crystal & symmetry & system & method & V/N [Å³ per atom] & experiment \\
\hline
LaYPd$_{4}$ & F$\bar{4}$3m & - & r2SCAN meta-GGA & 19.4 & - \\
cubic Li3Bi & Fm-3m & - & r²SCAN+rVV10 & 18.6 & - \\
ScZr$_{4}$N$_{4}$ & C2/m & - & r2SCAN meta-GGA & 13.3 & - \\
Sc2Rh3Au3 & P4mm & - & r²SCAN+rVV10 & 16.0 & - \\
NaMgF$_{3}$ & Cmcm & - & r²SCAN+rVV10 & 10.8 & NaMgF3 (Pnma): volume 11.18 Å³/atom (293 K, diffraction) \\
Zr$_{63}$Ni & Im$\bar{3}$m & spin-restricted & r2SCAN meta-GGA & 23.0 & - \\
SrSmCoO4 & I4mm & - & r²SCAN+U & 12.2 & - \\
CaAl$_{2}$Se$_{2}$S$_{2}$ & Cccm & - & r2SCAN meta-GGA & 23.7 & - \\
Tb5Ni2Bi & I4/mcm & - & r2SCAN meta-GGA & 24.9 & - \\
K$_{3}$AgF$_{6}$ & P2$_{1}$/c & - & r2SCAN meta-GGA & 17.4 & - \\
CdIn2GeAs4 & I-42m & - & r2SCAN meta-GGA & 26.9 & - \\
fergusonite TbNbO$_{4}$ & - & - & r²SCAN+rVV10 & 12.3 & volume 12.99 Å³/atom (296 K, diffraction) \\
YNiO$_{3}$ & Pnma & - & r2SCAN meta-GGA & 10.5 & - \\
Zn$_{7}$MnIn$_{16}$O$_{32}$ & P$\bar{4}$3m & - & r²SCANh & 12.7 & - \\
Sc$_{3}$Cu$_{4}$Ge$_{4}$ & Immm & - & r2SCAN meta-GGA & 15.7 & - \\
Pr$_{4}$Mg$_{3}$Rh$_{2}$ & P2/m & - & r2SCAN meta-GGA & 27.0 & - \\
Mg$_{28}$Cd$_{2}$ZnGeO$_{32}$ & I4/mmm & - & r²SCANh & 9.7 & - \\
CaNbN2 & I41/amd & - & r2SCAN meta-GGA & 12.1 & - \\
Li$_{2}$BaS$_{2}$ & I4/mmm & - & r²SCAN+rVV10 & 20.0 & - \\
CdAlSbSe & Pmn2$_{1}$ & - & r2SCAN meta-GGA & 28.9 & - \\
Sc$_{16}$GaGe$_{7}$Se$_{32}$ & P$\bar{4}$3m & - & HSEsol & 24.8 & - \\
YTiSi & P4/nmm & - & r²SCAN+rVV10 & 20.5 & - \\
Y$_{2}$VO$_{5}$ & Pnma & - & HSE06 hybrid DFT & 13.2 & - \\
AuZr$_{7}$O$_{16}$ & P1 & - & r2SCAN meta-GGA & 11.4 & - \\
ordered Mg$_{0.6}$Hg$_{0.4}$Se & Cmc2$_{1}$ & - & r²SCAN+rVV10 & 27.1 & - \\
LaGaTe$_{2}$ & R$\bar{3}$m & - & r²SCAN+rVV10 & 33.9 & - \\
CaLaFeVO$_{6}$ & Pc & - & r2SCAN meta-GGA & 11.4 & - \\
Ta6Nb & R-3 & - & r²SCAN+rVV10 & 17.9 & - \\
CaV$_{2}$O$_{4}$ & Pnma & - & r2SCAN meta-GGA & 10.5 & volume 10.54 Å³/atom (diffraction) \\
LiAg5Cd4 & P-1 & - & r2SCAN meta-GGA & 18.2 & - \\
BiBr2F & Immm & - & r²SCAN+rVV10 & 29.5 & - \\
CaZr4S8 & R-3m & - & r²SCAN+rVV10 & 23.1 & - \\